Q: What does r2SCAN+rVV10 give for La3InS6 (No. 148)?
A: The largest eigenvalue of κ_lat (r2SCAN, phonon BTE, T = 300 K) is 2.72 W/mK.

Task: estimate the DFT (r2SCAN) result for MgCdZn2O4 (No. 7) (temperature: 300).
Answer: largest eigenvalue of κ_lat (r2SCAN, phonon BTE, T = 300 K) 12.70 W/mK, mean κ_lat at 300 K with no phonon–isotope scattering (r2SCAN phonon BTE) 11.32 W/mK, four-phonon scattering fraction for heat-carrying modes at 300 K from the Boltzmann transport equation with r2SCAN 8.4 %, mean free path above which phonons carry half of the heat at 300 K (Boltzmann transport, r²SCAN) 107.3 nm, aa component of the lattice thermal conductivity tensor at 300 K (BTE with r2SCAN force constants) 10.81 W/mK and κL along b at 300 K (r2SCAN, phonon BTE) 9.23 W/mK

Task: estimate the DFT (r2SCAN) result for lutetium scandate (No. 185).
Answer: largest eigenvalue of κ_lat (r2SCAN, phonon BTE, T = 300 K) 9.50 W/mK

Q: What does DFT (r2SCAN) give for double perovskite Sr2LaBiO6?
A: The largest eigenvalue of κ_lat (r2SCAN, phonon BTE, T = 300 K) is 2.15 W/mK.

Q: What does r2SCAN+rVV10 give for CuCd2GaTe4 (No. 121)?
A: The largest eigenvalue of κ_lat (r2SCAN, phonon BTE, T = 300 K) is 4.57 W/mK.

Task: estimate the DFT (r2SCAN) result for indium tellurate (No. 136).
Answer: largest eigenvalue of κ_lat (r2SCAN, phonon BTE, T = 300 K) 20.50 W/mK

Task: estimate the DFT (r2SCAN) result for Cu3In2GaSe6 (No. 5).
Answer: largest eigenvalue of κ_lat (r2SCAN, phonon BTE, T = 300 K) 5.83 W/mK

Q: What does DFT (r2SCAN) give for chalcopyrite CuAlS2 (I-42d)?
A: The largest eigenvalue of κ_lat (r2SCAN, phonon BTE, T = 300 K) is 7.10 W/mK.

Task: estimate the DFT (r2SCAN) result for LiTaTeO6 (No. 163) (temperature: 300).
Answer: largest eigenvalue of κ_lat (r2SCAN, phonon BTE, T = 300 K) 17.64 W/mK, mean κ_lat at 300 K with no phonon–isotope scattering (r2SCAN phonon BTE) 12.90 W/mK, four-phonon scattering fraction for heat-carrying modes at 300 K from the Boltzmann transport equation with r2SCAN 3.4 %, mean free path above which phonons carry half of the heat at 300 K (Boltzmann transport, r²SCAN) 55.6 nm, aa component of the lattice thermal conductivity tensor at 300 K (BTE with r2SCAN force constants) 10.39 W/mK and κL along b at 300 K (r2SCAN, phonon BTE) 10.39 W/mK

Q: What does DFT (r2SCAN) give for wurtzite cadmium(II) oxide (No. 186) (temperature: 300)?
A: The largest eigenvalue of κ_lat (r2SCAN, phonon BTE, T = 300 K) is 17.50 W/mK, the mean κ_lat at 300 K with no phonon–isotope scattering (r2SCAN phonon BTE) is 14.22 W/mK, the four-phonon scattering fraction for heat-carrying modes at 300 K from the Boltzmann transport equation with r2SCAN is 16.7 %, the mean free path above which phonons carry half of the heat at 300 K (Boltzmann transport, r²SCAN) is 24.5 nm, the aa component of the lattice thermal conductivity tensor at 300 K (BTE with r2SCAN force constants) is 12.00 W/mK and the κL along b at 300 K (r2SCAN, phonon BTE) is 12.00 W/mK.

Q: What does DFT (r2SCAN) give for lanthanum oxytelluride (No. 139) (temperature: 300)?
A: The largest eigenvalue of κ_lat (r2SCAN, phonon BTE, T = 300 K) is 9.74 W/mK, the mean κ_lat at 300 K with no phonon–isotope scattering (r2SCAN phonon BTE) is 8.05 W/mK, the four-phonon scattering fraction for heat-carrying modes at 300 K from the Boltzmann transport equation with r2SCAN is 11.8 %, the mean free path above which phonons carry half of the heat at 300 K (Boltzmann transport, r²SCAN) is 25.4 nm, the aa component of the lattice thermal conductivity tensor at 300 K (BTE with r2SCAN force constants) is 9.74 W/mK and the κL along b at 300 K (r2SCAN, phonon BTE) is 9.74 W/mK.

Q: What does DFT (r2SCAN) give for MgZn3O4 (No. 31) (temperature: 300)?
A: The largest eigenvalue of κ_lat (r2SCAN, phonon BTE, T = 300 K) is 30.55 W/mK, the mean κ_lat at 300 K with no phonon–isotope scattering (r2SCAN phonon BTE) is 29.93 W/mK, the four-phonon scattering fraction for heat-carrying modes at 300 K from the Boltzmann transport equation with r2SCAN is 8.0 %, the mean free path above which phonons carry half of the heat at 300 K (Boltzmann transport, r²SCAN) is 136.1 nm, the aa component of the lattice thermal conductivity tensor at 300 K (BTE with r2SCAN force constants) is 26.82 W/mK and the κL along b at 300 K (r2SCAN, phonon BTE) is 26.52 W/mK.

Task: estimate the DFT (r2SCAN) result for quicklime (temperature: 300).
Answer: largest eigenvalue of κ_lat (r2SCAN, phonon BTE, T = 300 K) 28.29 W/mK, mean κ_lat at 300 K with no phonon–isotope scattering (r2SCAN phonon BTE) 29.50 W/mK, four-phonon scattering fraction for heat-carrying modes at 300 K from the Boltzmann transport equation with r2SCAN 10.2 %, mean free path above which phonons carry half of the heat at 300 K (Boltzmann transport, r²SCAN) 33.5 nm, aa component of the lattice thermal conductivity tensor at 300 K (BTE with r2SCAN force constants) 28.29 W/mK and κL along b at 300 K (r2SCAN, phonon BTE) 28.29 W/mK
When CaO (Fm-3m) is measured, the thermal conductivity is 30 W/(m K) (300 K).

Q: What does r2SCAN+rVV10 give for Zn2TeSe (No. 160)?
A: The largest eigenvalue of κ_lat (r2SCAN, phonon BTE, T = 300 K) is 12.27 W/mK.

Q: What does r2SCAN+rVV10 give for Sb2OSe2 (C2/m)?
A: The largest eigenvalue of κ_lat (r2SCAN, phonon BTE, T = 300 K) is 4.48 W/mK.

Task: estimate the DFT (r2SCAN) result for magnesium germanium phosphide (No. 122).
Answer: largest eigenvalue of κ_lat (r2SCAN, phonon BTE, T = 300 K) 25.84 W/mK

Task: estimate the r2SCAN+rVV10 result for TlYP2Se6 (P21).
Answer: largest eigenvalue of κ_lat (r2SCAN, phonon BTE, T = 300 K) 0.86 W/mK

Q: What does r2SCAN+rVV10 give for sulvanite-type copper vanadium telluride?
A: The largest eigenvalue of κ_lat (r2SCAN, phonon BTE, T = 300 K) is 6.79 W/mK.

Q: What does DFT (r2SCAN) give for Cs3AuGe4 (No. 59)?
A: The largest eigenvalue of κ_lat (r2SCAN, phonon BTE, T = 300 K) is 0.58 W/mK.

Q: What does r2SCAN+rVV10 give for Hf4PdC3 (No. 194) (temperature: 300, grain: 20) (remark: without scattering by electrons; metallic, and in good metals electrons carry most of the heat; the lattice part leaves out scattering by electrons, so may be too high)?
A: The largest eigenvalue of κ_lat (r2SCAN, phonon BTE, T = 300 K) is 9.71 W/mK, the mean κ_lat at 300 K with no phonon–isotope scattering (r2SCAN phonon BTE) is 7.98 W/mK, the aa component of the lattice thermal conductivity tensor at 300 K (BTE with r2SCAN force constants) is 9.71 W/mK, the κL along b at 300 K (r2SCAN, phonon BTE) is 9.71 W/mK and the lattice thermal conductivity along [001] at 300 K obtained by solving the BTE with r2SCAN force constants is 3.72 W/mK.

Task: estimate the DFT (r2SCAN) result for Ga2SnTe (No. 122).
Answer: largest eigenvalue of κ_lat (r2SCAN, phonon BTE, T = 300 K) 9.23 W/mK

Task: estimate the r2SCAN+rVV10 result for ilmenite-type LN.
Answer: largest eigenvalue of κ_lat (r2SCAN, phonon BTE, T = 300 K) 3.97 W/mK

Q: What does DFT (r2SCAN) give for MgSiAsP (No. 24)?
A: The largest eigenvalue of κ_lat (r2SCAN, phonon BTE, T = 300 K) is 19.09 W/mK.

Task: estimate the r2SCAN+rVV10 result for Y2TeS2 (P-3m1).
Answer: largest eigenvalue of κ_lat (r2SCAN, phonon BTE, T = 300 K) 3.80 W/mK